Compound  Space group  Case  Functional  Remark  Result  measured
triclinic ordered Sb2Se0.5Te2.5  P1  -1% biaxial strain in the (010) plane  SevenNet-0+D3(BJ) (machine-learned potential)  -  volume per atom 30.3 A^3/atom  -
monoclinic HfMo2N3  C2/m  C2/m order with 33% unlike pairs  PBE  -  average DOS within approximately ±0.4 eV of the Fermi level 0.343 states/eV per atom  -
monoclinic InB5As6  Cm  -  r2SCAN  -  calculated bandgap energy 0.84 eV  -
vysotskite (palladium(II) sulfide)  P42/m  -  PBE  -  volume per atom 17.7 A^3/atom  volume = 17.07 Å³/atom (diffraction)
trigonal TiSSe  P3m1  on the lattice of HfSSe  HSE06  -  calculated bandgap energy 0.98 eV  -
tetragonal ThSbS  P4/nmm  -  PBEsol  -  volume per atom 24.1 A^3/atom  -
MoSiC2  P-4m2  -  PBEsol  -  volume per atom 11.6 A^3/atom  -
chalcopyrite copper aluminum sulfide  -  -  LDA  -  harmonic mean of the directional hole effective masses 0.625 m_0  hole mass = 1.1 m_e (single crystal, heavy holes, topmost valence band V1, from exciton translation mass 1.0-1.3, exciton reflectivity analysis)
monoclinic RuNiGeSi  Pm  -  r2SCAN  doubtful  average DOS within approximately ±0.2 eV of the Fermi level 0.206 states/eV per atom  -
trigonal ordered WSe0.5Te1.5  P3m1  -0.8% biaxial strain in the (0001) plane  SevenNet-l3i5+D3(BJ) (machine-learned potential)  -  volume per atom 23.0 A^3/atom  -
tetragonal SnZnO2  P4mm  -  PBE+D3(BJ)  -  volume per atom 15.7 A^3/atom  -
orthorhombic SnSi2Ge3  C222  -  PBEsol  -  enthalpy of formation 0.06 eV per atom  -
rhombohedral PbSnCSe  R3m  -  rev-vdW-DF2  -  enthalpy of formation 0.55 eV per atom  -
trigonal ordered TiS1.5Se0.5  P3m1  -  MACE-MPA-0 (machine-learned potential)  doubtful: it includes the strain energy of another functional's geometry  enthalpy of formation -1.09 eV per atom  -
trigonal GeSi11  P3m1  -  PBE  -  calculated lowest direct band-gap energy E_dir 0.914 eV  -
HfSSe  P3m1  -0.75% uniaxial strain along [1-100]  PET-OMAD-S+D3(BJ) (machine-learned potential)  -  lowest q = 0 optical phonon frequency ν_opt (minus sign if imaginary) 114.2 1/cm  -
In2GaPAs2  Cm  -  PET-OMat-S (machine-learned potential)  -  enthalpy of formation -0.26 eV per atom  -
rhombohedral Li7BiO6  R3  on the lattice of Li7TaO6  HSE06  -  calculated bandgap energy 4.11 eV  -
GeSn3O4  -  sheet  HSE06@PBE  -  ionization energy 6.11 eV  -
tetragonal PbSnO2  P4mm  -  PBE+D3(BJ)  -  volume per atom 18.7 A^3/atom  -
monoclinic WVO4  P21/c  -  PET-OMat-S (machine-learned potential)  without LO-TO splitting  highest Γ-point phonon frequency 899 1/cm  -
rhombohedral BTO  R3m  +1.6% biaxial strain in the (0001) plane  PBE  -  ΔE vs. the undeformed cell 5.350 meV/atom; mean in-plane stress σ_∥ (positive = tensile) 4.003 GPa  -
hexagonal Co5Pd3  P-6m2  -  PET-OMat-S (machine-learned potential)  -  enthalpy of formation 0.07 eV per atom  -
PbSrTa2O6  P4/mmm  -  PBE  -  volume per atom 13.5 A^3/atom  -